Simulation summary

At the r²SCAN, without spin-orbit coupling, over all directions level, YAgO2 (R-3m) shows a CBM effective mass of 0.65 m₀. According to r²SCAN+U, CdFe16Ge7O32 (Cm) (remark: the magnetic order is undecided) has a maximum on-site magnetic moment of 3.74 μB, an absolute spin polarisation at the Fermi level of 0.00 % and an energetic preference for ferromagnetism over the lowest-lying alternative ordering of -36 meV per magnetic atom. At the r2SCAN level, ordered HfGe0.375Si0.625O4 (P-4) shows a net magnetic moment μ of 0.00 μB per atom. According to HSE06, MgCd2GeTe4 (I-4) has a calculated energy band gap of 1.65 eV. At the r2SCAN level, ScRu4Ga4 (110) (I4mm) shows a γ_surf of 1.62 J m⁻². At the r²SCAN+rVV10 level, Li2MgSnSe4 (P2/m) shows a net magnetic moment μ of 0.00 μB per atom. At the r²SCAN+rVV10 level, a neutral selenium-site vacancy in Sc2Se3 (R-3c) shows a change in net magnetic moment per vacancy of 1.51 μB. According to r2SCAN, Na2GeO3 (Cmc21) has a heat of formation of -1.95 eV atom⁻¹. According to RPBE, Rh11PdIn20Ga4Te4 (Amm2) has a ΔE_O (RPBE) of 0.54 eV, a CO adsorption energy (RPBE) of -1.36 eV and a RPBE-calculated ΔE_ads(O) − ΔE_ads(CO) of 1.90 eV. According to HSE06, Ga4Sn3O12 (C2/m) has a calculated energy band gap of 3.62 eV. According to r2SCAN, Y3Ga3Al2O12 (Ia-3d) has a shear modulus of elasticity of 101 GPa and an E of 256 GPa. At the r²SCAN+rVV10 level, Li2BiTaO6 (0001) (R-3) shows an E_vac − E_VBM (semilocal DFT) of 7.17 eV and an E_vac − E_CBM (semilocal DFT) of 4.76 eV. At the HSEsol level, Cs15NaPd8I16Cl32 (Imm2) shows a crystallographic density D_x of 4.28 g/cm^3 and an energy relative to competing phases of 12 meV atom⁻¹. According to r²SCAN+rVV10, Sc2PS (R-3m) has a bulk modulus of 104 GPa. According to r2SCAN, In4S3 (Pnnm) has a net magnetic moment μ of 0.00 μB per atom. According to an estimate of Ce³⁺'s light (r²SCAN+U ΔSCF and a learned potential's force constants), Y3AlSi5ON10 (P2) (site: Y1) has a Ce(III) luminescence Stokes shift (est.) of 0.41 eV and an estimated bandwidth of each component of the Ce³⁺ emission doublet at 300 K of 271 meV.